DFT results

Crystal & Symmetry & Case & Method & Remark & Result & observed \\
\hline
Os$_{4}$Pd$_{5}$ & I4/mmm, #139 & - & DFT-PBEsol & - & bulk modulus K 278 GPa & - \\
Ni$_{2}$AgCu$_{6}$Sn$_{3}$ & Imm2, #44 & under an applied pressure of 20 GPa & DFT-PBEsol & - & volume 13 Å³/atom & - \\
ReSTe & Cm, #8 & - & DFT (r2SCAN) & doubtful: it includes the strain energy of another functional's geometry & E$_{f}$ -0.2 eV/atom & - \\
Cs$_{2}$MgSi & Cmcm, #63 & - & hybrid DFT (HSE06) & - & electron effective mass m* 0.45 m0 & - \\
ordered CuIn$_{0.5}$Al$_{0.5}$S$_{1.5}$Te$_{0.25}$Se$_{0.25}$ & P1, #1 & - & DFT (r2SCAN) & - & directionally averaged hole effective mass (harmonic mean) 0.489 m0 & - \\
Ba$_{2}$CPNIBr & Pm, #6 & - & DFT-PBEsol & - & calculated minimum direct band gap 2.794 eV & - \\
Si & Ia-3 & - & modified Tersoff (force field) & - & volume 18 Å³/atom & volume 18.26 Å³/atom (diffraction) \\
Ba4YSbSe8 & Cmmm & - & PBE0 & - & calculated E$_{g}$ 1.0 eV & - \\
In$_{4}$SiS$_{4}$ & Cc, #9 & uniaxial strain ε = -2% along [010] & SevenNet-l3i5 (machine-learned potential) & - & volume 27 Å³/atom & - \\
CoNi$_{2}$Ga & P4/mmm, #123 & - & hybrid DFT (HSE06) & - & calculated E$_{g}$ 0.0 eV & - \\
SnIr$_{3}$O$_{8}$ & Immm, #71 & - & hybrid DFT (HSE06) & - & E$_{f}$ -0.9 eV/atom & - \\
Cs$_{2}$PtC$_{6}$N$_{6}$ & P$\bar{3}$1m, #162 & - & sX-LDA & - & electron effective mass m* 3.92 m0 & - \\